{"compound": "Sn3TeSe5", "space_group": "P31m", "method": "HSE06", "calculated band-gap energy [eV]": 0.88}
{"compound": "MnHgTe2", "space_group": "P-4m2", "method": "PBEsol", "remark": "not the ground state", "calculated band-gap energy [eV]": 0.00}
{"compound": "V2Te3", "space_group": "R-3", "method": "PBEsol", "calculated band-gap energy [eV]": 0.00}
{"compound": "InScY2N4", "space_group": "I4/mmm", "method": "HSE03", "calculated band-gap energy [eV]": 1.22}
{"compound": "AgLiCl2", "space_group": "R-3m", "system": "+0.5% uniaxial strain along [0001]", "method": "PBE+D3", "calculated band-gap energy [eV]": 2.64}
{"compound": "Nb2WVO8", "space_group": "Cmm2", "system": "-4.5% biaxial strain in the (001) plane, other dimensions held", "method": "HSEsol", "calculated band-gap energy [eV]": 0.00}
{"compound": "Ga2NaKTe4", "space_group": "I422", "system": "uniaxially strained by -1% along [110]", "method": "PBEsol", "calculated band-gap energy [eV]": 0.31}
{"compound": "lead metastannate (PbSnO3)", "space_group": "C2/m", "method": "PBEsol", "calculated band-gap energy [eV]": 1.21, "expt.": "PbSnO3 (Fd-3m): band gap 2.8 eV (powder, UV-vis diffuse reflectance)"}
{"compound": "Nd2CuO4", "space_group": "I4/mmm", "system": "-0.75% biaxial strain in the (001) plane", "method": "HSE06", "calculated band-gap energy [eV]": 0.00}
{"compound": "AgI", "system": "sheet", "method": "PBEsol", "calculated band-gap energy [eV]": 2.05}
{"compound": "Ge2Sb2S5", "space_group": "Cm", "system": "-0.8% uniaxial strain along [001]", "method": "r2SCAN", "calculated band-gap energy [eV]": 0.24}
{"compound": "NbTaY2O8", "space_group": "C2", "method": "PBE", "calculated band-gap energy [eV]": 3.69}